Formula; Space group; System; Method; Remark; Result; observed
Sr2BiTaO6; C2/m; -; r2SCAN; -; "hole mass (harmonic mean over directions) 0.490 m_e; highest zone-centre vibration of the computed cell 767.9 cm⁻¹"; -
TaAl5; Amm2; -; WC; -; volume 16.2 Å³ per atom; -
LuInSe2; Cm; -; r2SCAN; doubtful; electron effective mass 0.41 electron masses; -
Hg3STe2; Cmc21; -; PBEsol; -; elastic Debye temperature 142.0 K; -
InGa4Sb3P2; Imm2; -; r2SCAN; -; mean distance from P to its 4 nearest neighbours 2.460 Å; -
Mg2Ga2O5; R3m; -; PBEsol; -; formation energy -2.22 eV per atom; -
TaMo2; P4/nmm; -; LAK; -; density of states within about 0.2 eV of the Fermi level 0.389 states/eV per atom; -
TiAs2O6Br2; P-3; -; GW (G0W0 from PBEsol); doubtful: the cells may differ in a second way, such as a distortion that only some of them made, so their differences needn't come from the stated change; theoretical band gap 3.74 eV; -
Al4Se3SCl4; P1; -; revTPSS; doubtful; electron effective mass 0.46 electron masses; -
Sc2SbAsO6; R3m; -; r2SCAN; -; formation energy -2.55 eV per atom; -
chalcopyrite CuBSe2; I-42d; -4.5% axial strain along [001] at fixed cross-section; PBEsol; -; "energy relative to the unstrained cell 15.36 meV/atom; uniaxial stress, positive in tension -6.624 GPa"; -
HgBe3S3Te; R3m; -; SevenNet-l3i5 (machine-learned potential); -; bulk modulus 19 GPa; -
Cs2TiBr5I; I4mm; -1% equibiaxial strain in (110); r2SCAN; -; "lattice constant a 7.811 Å; lattice constant c 10.79 Å; density 4.240 g/cm³; mean distance to the nearest neighbour 2.843 Å; shortest distance from Cs to its first shell of neighbours 3.848 Å; longest distance from Cs to its first shell of neighbours 3.908 Å"; -
ZnSe; P3m1; +3% equibiaxial strain in (0001); PET-OMAD-S (machine-learned potential); -; "energy relative to the unstrained cell 15.22 meV/atom; mean in-plane stress, positive in tension 3.473 GPa"; -
YScAg4; C2/m; +0.5% biaxial strain in the (010) plane; r2SCAN; -; "longest distance from Y to its first shell of neighbours 3.049 Å; strain normal to the (010) plane -0.629 %"; -
N; C2221; at 3 GPa; DD-RSH-CAM; -; theoretical smallest direct gap 14.19 eV; N2 (Pa-3): optical gap = 8.5 eV (film, 6 K, VUV absorption)
HfTiSi; P4/nmm; -; PET-OMat-S (machine-learned potential); without LO-TO splitting; highest zone-center phonon 339 cm⁻¹; -
GeH3Cl; Cmc21; under an applied pressure of 1.5 GPa; rVV10; -; lowest optical phonon at the zone centre (negative if imaginary) 57.55 cm⁻¹; -
MgIr3; Imm2; -; PBEsol; -; "transverse speed of sound in a polycrystal 2.815 km/s; elastic Debye temperature 385.3 K"; -
Pt2Se3Te; P3m1; at 2 GPa; LDA; -; density of states within about 0.2 eV of the Fermi level 0.309 states/eV per atom; -
MgNi2Al; P4/mmm; -; MACE-MPA-0 (machine-learned potential); -; "elastic constant C44 84.48 GPa; Poisson's ratio (Hill average) 0.298; longitudinal speed of sound in a polycrystal 5.810 km/s; transverse speed of sound in a polycrystal 3.115 km/s; elastic Debye temperature 440.4 K"; -
Pt4Zn; I4/m; -; PBEsol; without LO-TO splitting; highest zone-center phonon 175 cm⁻¹; -
SrV2PdSe8; P-3; -; HSE06; -; formation energy -0.65 eV per atom; -
Mg2CdHgTe4; Pm; -; r2SCAN0; -; volume 34.2 Å³ per atom; -